Computed values

Li8SnPbO8 (space group Amm2), in the unit cell of Li8SnGeO8
functional: DD-RSH-CAM
calculated lowest direct band-gap energy E_dir: 5.395 eV

CuSnF6 (space group I4/m)
functional: hybrid DFT (HSE06)
total magnetic moment per atom: 0.1 μB/atom

FeAsP (space group P2/m)
functional: hybrid DFT (HSE06)
E_f: -0.1 eV atom⁻¹

C4H5BrClN3 (space group P-1), external pressure of 0.5 GPa
functional: r2SCAN+D3(BJ)
remark: doubtful
electron effective mass: 3.82 m_e

CuAl (space group Pm-3m)
functional: N12
calculated Eg: 0.0 eV
lab value: CuAl (C2/m): band gap = 0 eV (metallic, no gap)

tin dioxide (space group Pnma)
functional: DFT (PBEsol)
volume: 12 Å³/atom
lab value: SnO2 (P42/mnm): volume = 11.91 Å³/atom (diffraction)

C22H14N2 (space group P2_1/c), external pressure of 1 GPa
functional: r2SCAN0
calculated Eg: 3.6 eV

LaRu2Zn2C (space group P4/mmm)
functional: hybrid DFT (HSE06)
volume: 16 Å³/atom

In3S4 (space group Cmmm), -2% uniaxial strain parallel to [010]
functional: hybrid DFT (HSE06)
calculated Eg: 0.0 eV

Sr2Pt4Si3 (space group I-4m2)
functional: LAK
remark: doubtful: it includes the strain energy of another functional's geometry
E_f: -0.9 eV atom⁻¹

Bi6S2Te7 (space group C2/m), -3% biaxial strain parallel to (100)
functional: r2SCAN+D3(BJ)
calculated Eg: 0.8 eV

Sr2ErPt4Ga3 (space group P-4m2)
functional: DFT (PBEsol)
volume: 21 Å³/atom